Computed values

Task: estimate the vdW-DF2 result for UO (space group Fm-3m).
Answer: net magnetic moment μ 1.11 Bohr magnetons per atom

Task: estimate the r2SCAN+D3 result for Yb (space group Fm-3m).
Answer: mean atomic volume 34.0 Å3/atom
In experiments on Yb (P63/mmc), the volume is 41.63 Å³/atom (diffraction).

Q: What does rev-vdW-DF2 give for xenotime holmium(III) phosphate?
A: The lattice parameter a is 6.877 Å and the unit-cell parameter c is 6.025 Å.
In experiments on it, a = 6.901, c = 6.031 Å (zircon).

Task: estimate the HSE06 with spin-orbit coupling result for 2H-zinc(II) sulfide (at the r²SCAN equilibrium geometry).
Answer: computed direct band gap 3.42 eV
As measured, it has a band gap of 3.91 eV (2H, 2 K, gap at Gamma).

Q: What does revPBE+D3 give for 2H-SnS2 (space group P-3m1)?
A: The rigidity modulus μ of the isotropic aggregate is 28.3 GPa, the E (polycrystalline average) is 69.8 GPa, the Poisson coefficient ν in the isotropic approximation is 0.233, the C11 is 133 GPa, the C12 is 34.4 GPa and the C13 is 19.5 GPa.

Q: What does DFT (PBEsol) give for AlB2-type yttrium diboride?
A: The formation energy per atom is -0.63 eV per atom.

Task: estimate the DFT (r2SCAN) result for beta-yttrium(III) fluoride.
Answer: formation energy per atom -4.49 eV per atom
As measured, it has a formation enthalpy of -1718.8 kJ/mol (298 K).

Task: estimate the vdW-DF-cx result for CuAl2-type iron hemiboride.
Answer: formation energy per atom -0.35 eV per atom
As measured, it has a formation enthalpy of -71.2 kJ/mol (tetragonal).

Task: estimate the DFT (PBEsol) result for USi3 (space group Pm-3m).
Answer: formation energy per atom -0.44 eV per atom
Measurements on USi3 (Pm-3m) find a formation enthalpy of -130.5 kJ/mol (cubic, 298 K).

Task: estimate the BEEF-vdW result for IrO2 (space group P42/mnm).
Answer: lattice parameter a 4.551 Å and unit-cell parameter c 3.194 Å
Measurements on it find a = 4.49, c = 3.14 Å (rutile).

Q: What does HSE06+D3 give for BiMg2VO6 (space group Pnma)?
A: The static dielectric constant is 12.0.

Task: estimate the r2SCAN+D3 result for B20 iron monosilicide.
Answer: highest Γ phonon frequency (with NAC) 530 cm⁻¹

Q: What does HSEsol give for hexagonal La2O2S (space group P-3m1)?
A: The formation energy per atom is -3.39 eV per atom.
In the lab, La2O2S (P-3m1) shows a formation enthalpy of -1724 kJ/mol (powder, average of compiled experimental values).

Q: What does vdW-DF3-opt2 give for rock-salt barium monosulfide?
A: The mean atomic volume is 32.2 Å3/atom.
In the lab, it shows a volume of 32.58 Å³/atom (diffraction).

Task: estimate the rev-vdW-DF2 result for rock-salt lanthanum monotelluride (space group Fm-3m).
Answer: formation energy per atom -1.61 eV per atom
Experiment gives it a formation enthalpy of -279.2 kJ/mol, or -1.447 eV/atom (298 K, Knudsen effusion mass spectrometry).

Task: estimate the r2SCAN+rVV10 result for cobalt triantimonide (space group Im-3).
Answer: rigidity modulus μ of the isotropic aggregate 67.3 GPa, E (polycrystalline average) 164 GPa, Poisson coefficient ν in the isotropic approximation 0.216, C11 208 GPa, C12 40.1 GPa and C13 40.1 GPa
When it is measured, the shear modulus is 61 GPa (skutterudite, 298 K, 99% dense), the Young's modulus is 148 GPa (skutterudite, 298 K, 99% dense) and the Poisson's ratio is 0.23 (skutterudite, 298 K, 99% dense).